DFT results

At the HSE06@PBE level, GaIn3O6 [Pm] ([100] axis strained uniaxially by +3%) shows a computed bandgap of 2.31 eV. According to HSE06@PBE, In2GaAlO6 [P-6m2] (biaxially strained by +1% in the (0001) plane) has a computed bandgap of 3.36 eV. At the AM05 level, Pb3SnTi2O9 [P4/mmm] shows a computed bandgap of 1.74 eV. According to GW (G0W0 from PBE), InGaAl2P4 [P3m1] (biaxially strained by +1.5% in the (0001) plane) has a computed bandgap of 1.74 eV. At the HSEsol level, SnPtTe4 [C2/m] shows a computed bandgap of 0.00 eV. According to PBEsol, Li2H2SbCl [Pm] (at 7.5 GPa) has a computed bandgap of 0.00 eV. At the HSE06@PBE level, Na3AgO [Pm-3m] (biaxially strained by -2.4% in the (001) plane) shows a computed bandgap of 0.42 eV. At the LDA level, Sb2S3 [R-3m] (remark: doubtful: the gap is so narrow that the bands may be crossed or inverted) shows a computed bandgap of 0.11 eV. Measurements on Sb2S3 (orthorhombic stibnite, Pnma) find a band gap of 1.7 eV (single crystal, optical absorption). At the PBE level, SbHF2 [P4/mmm] shows a computed bandgap of 0.00 eV. According to r2SCAN+rVV10, SnSi7 [P-43m] has a computed bandgap of 0.36 eV. At the HSE06@PBE level, Ba2HfZrO6 [P4/mmm] shows a computed bandgap of 5.17 eV. According to HSE06, CuPt-type InAlP2 has a computed bandgap of 2.06 eV. Experimentally, Al0.5In0.5P (alloy, F-43m) has a smallest direct gap of 2.69 eV (film, 5 K). At the GW (G0W0 from PBE) level, fluorite CdF2 shows a computed bandgap of 5.15 eV. Experiment gives CdF2 (Fm-3m) a band gap of 8.0 eV (cubic fluorite). According to PBE+D3(BJ), AuAlO2 [P3m1] has a computed bandgap of 0.00 eV. According to HSE06@PBE, Cs2GeF6 [Fm-3m] has a computed bandgap of 8.29 eV. At the HSE06@PBE level, rock-salt LiCl [Fm-3m] ((110) plane strained biaxially by +2.4%, remaining dimensions unchanged) shows a computed bandgap of 7.51 eV. When unstrained LiCl (rock salt, Fm-3m) is measured, the band gap is 9.4 eV (mostly low-temperature values). According to PBEsol, CoNiGeSi [Pmc21] (-0.75% uniaxial strain along [010]) has a computed bandgap of 0.00 eV. At the HSE03 level, ReSSe [P3m1] shows a computed bandgap of 0.00 eV. When ReSSe (alloy, P-1) is measured, the optical gap is 1.39 eV (exciton peak in optical absorption). At the PBE level, InVSe4 [P21/c] (moments aligned ferromagnetically) shows a computed bandgap of 0.00 eV. According to PBE0@PBE, KLaSn2O6 [P4/mmm] (started as Cm) has a computed bandgap of 3.93 eV. At the HSE06 level, SnSi4Ge5 [I-4m2] shows a computed bandgap of 0.83 eV. According to HSE06@PBE, TlI [F-43m] has a computed bandgap of 3.30 eV. Experimentally, TlI (Cmcm) has a band gap of 2.79 eV. According to PBEsol, alpha-quartz SiO2 [P3221] (-1% uniaxial strain along [0001]) has a computed bandgap of 5.71 eV. Measurements on unstrained SiO2 (α-quartz, P3121) find a band gap of 8.9 eV. At the r²SCAN level, Ba2SrTi3O9 [Pm] (biaxially strained by -1.2% in the (001) plane) shows a computed bandgap of 2.26 eV. At the HSE06@PBE level, Li3Bi [P63/mmc] ([11-20] axis strained uniaxially by +0.8%) shows a computed bandgap of 0.82 eV. In experiments on unstrained Li3Bi (Fm-3m), the band gap is 0.7 eV (thermal gap). According to vdW-DF-cx, MoV [Cmmm] has a computed bandgap of 0.00 eV. At the HSE06@PBE level, ZrHfS4 [P-4m2] shows a computed bandgap of 1.83 eV. According to GW (G0W0 from PBE), AlSe [C2/m] has a computed bandgap of 2.26 eV. At the SCAN level, In2GaAlN4 [P3m1] (at 3 gigapascals) shows a computed bandgap of 0.90 eV. At the PBE0@PBE level, MgZnHgTe3 [Imm2] (biaxially strained by +2% in the (001) plane) shows a computed bandgap of 2.00 eV. According to PBEsol, cubic CsPbBr3 [Pm-3m] has a computed bandgap of 1.45 eV. At the PBEsol level, Rb3TaO8 [I-42m] ([100] axis strained uniaxially by +2.4%) shows a computed bandgap of 3.41 eV.